Calculated properties

The (010) surface of WMn [Cmm2] (8.5 Å film) was studied in r2SCAN, where its electronic density of states near the Fermi level (within about 0.2 eV) equals 0.842 states/eV per atom, its DOS spin polarization near E_F equals 7.08 % and its maximum local spin moment equals 3.059 Bohr magnetons.

Within PBEsol, InGaNSb [P3m1, no. 156] is found to have a unit-cell parameter a of 3.875 Å and a lattice parameter c of 6.588 Å.

The (110) surface of zinc-blende SiGe [F-43m] (21.5 Å film, hydrogen-capped) was studied in LDA, where its theoretical E_g^dir equals 0.792 eV.

Within PBE, B27 iron monoboride is found to have a mean atomic volume of 8.0 Å³ per atom. When it is measured, the volume is 8.23 Å³/atom (300 K, diffraction).

Within PBE, the (11-20) face of ordered AlP0.2As0.8 [R3m, no. 160] (d_slab = 4.0 Å) is found to have an ionisation energy of 5.70 eV.

Hf2TiSnO8 [P2, no. 3] was studied in PBE, where its mean atomic volume equals 13.7 Å³ per atom.

Within PBE, the (001) face of karrooite (magnesium dititanate) (d_slab = 5.1 Å) is found to have an electron affinity χ of 3.30 eV.

Within PBE+D3(BJ), V2TaAsS6 [Cm] is found to have a unit-cell parameter a of 5.611 Å, a unit-cell parameter b of 9.877 Å, a lattice parameter c of 6.955 Å, a density ρ of 4.897 g cm⁻³, a mean nearest-neighbour distance of 2.273 Å and a lattice parameter β (conventional cell) of 104.6 °.

Within rev-vdW-DF2, HfTaCN [R3m] is found to have an electronic density of states near the Fermi level (within about 0.2 eV) of 0.288 states/eV per atom and a mean Fermi speed of 7.885 10⁵ m/s.

The (10-10) face of wurtzite gallium phosphide [P6_3mc, no. 186] (d_slab = 6.6 Å) was studied in HSE06@PBE, where its electron affinity χ equals 3.53 eV. When GaP (cubic, F-43m) is measured, the electron affinity is 4 eV.

Within PBEsol, a neutral vacant Si site (site 4 of 4) in ordered Hf0.25Ti0.75Si [Pm, no. 6] (32-atom simulation cell) is found to have an average outward movement of the atoms coordinating the defect site of -0.025 Å and a maximum host-atom displacement of 0.099 Å.

Within RPBE, the (11-20) face of Ge2SiC [P3m1, no. 156] (d_slab = 9.0 Å) (remark: doubtful: it includes the strain energy of another functional's geometry) is found to have a specific surface energy of 0.45 J m-2.

Within LDA, a P-on-As substitution in tetragonal Ba122 (site fraction 1/10) is found to have an electronic density of states near the Fermi level (within about 0.4 eV) of 0.723 states/eV per atom.

Si substituting for B in RbMgBO3 [P63/mmc] (1 in 6) was studied in PBEsol+D3 (remark: doubtful), where its theoretical max. energy gap near E_F equals 1.421 eV.

A C-on-N substitution (site 3 of 4) in Sc4In3N7 [C2/m, no. 12] (site fraction 1/14) was studied in SevenNet-0 (machine-learned potential), where its substitution energy E_sub equals 2.21 eV.

The (10-10) face of PbSi5C6 [P31m, no. 157] (d_slab = 14.4 Å) was studied in HSE06@PBE, where its theoretical band gap E_g equals 2.39 eV.

Within PBE+D3(BJ), a neutral Cl vacancy (site 4 of 6) in Ru2Cl3Br3 [Pm] (32-atom cell, from the pure elements) is found to have an E_form of 2.54 eV.

A neutral Hf-on-Sn antisite in Hf2CSn MAX phase [P63/mmc] (32-atom cell, from the pure elements) was studied in r2SCAN, where its E_form equals 1.59 eV.

Hf7ZrCN7 [P1, no. 1] was studied in LDA, where its electronic density of states near the Fermi level (within about 0.4 eV) equals 0.237 states/eV per atom.

The (11-20) face of CdHgBe2S4 [P3m1, no. 156] (d_slab = 5.6 Å) was studied in PBEsol, where its ionisation energy equals 6.01 eV.

The (10-10) face of Hf2ZrC3 [P-3m1, no. 164] (d_slab = 8.5 Å) was studied in r2SCAN+SOC, where its work function equals 3.93 eV.

Within PET-OMat-S (machine-learned potential), Cu2AlBSe4 [I-4, no. 82] is found to have a transverse wave speed c_T in a polycrystalline solid of 2.667 km/s and a θ_D from elastic constants of 328.2 K.

In3AlP4 [Pmm2] was studied in PBE, where its unit-cell parameter a equals 4.126 Å, its unit-cell parameter b equals 8.261 Å, its lattice parameter c equals 5.838 Å, its density ρ equals 4.133 g cm⁻³, its mean nearest-neighbour distance equals 2.480 Å and its average distance from P to its 4 nearest neighbors equals 2.530 Å.

Within PBEsol, the (10-10) face of wurtzite zinc oxide [P6_3mc, no. 186] (d_slab = 11.2 Å) is found to have an ionisation energy of 5.85 eV. Experimentally, it has an ionisation energy of 8 eV ((10-10) face).

A thin (11-20)-oriented layer of TaN (tantalum nitride) (thickness ≈ 7 Å, W substituted for the outermost Ta) was studied in PBEsol, where its electronic density of states near the Fermi level (within about 0.2 eV) equals 0.512 states/eV per atom.

Within HSE03, the (110) face of ordered Si1.5Ge0.5C [C222_1, no. 20] (d_slab = 9.1 Å) is found to have a theoretical band gap E_g of 0.78 eV.

A 2D sheet of ordered MoS0.5Se1.5 [Pmn2_1, no. 31] (2-layer) was studied in LDA (remark: doubtful), where its ionisation energy equals 5.70 eV.

Within r2SCAN, the (010) face of BaCuF4 [Cmc2_1, no. 36] (d_slab = 21.4 Å) is found to have a net spin moment of 0.17 Bohr magnetons per atom.

Within PBEsol, the (101) surface of HfZr4O10 [I4/m] (8.5 Å film) is found to have an ionisation energy of 6.37 eV.

Within PBEsol, the (11-20) face of Nb2CN [R-3m, no. 166] (d_slab = 9.4 Å) is found to have an electronic density of states near the Fermi level (within about 0.2 eV) of 0.476 states/eV per atom.

The (100) face of KAuS [Cmcm, no. 63] (d_slab = 15.7 Å) was studied in r2SCAN+D4, where its electron affinity χ equals 2.10 eV.

The (010) face of FeB-type lanthanum monosilicide (d_slab = 4.0 Å) was studied in PBE+D3(BJ) (remark: doubtful: it includes the strain energy of another functional's geometry), where its specific surface energy equals 1.16 J m-2.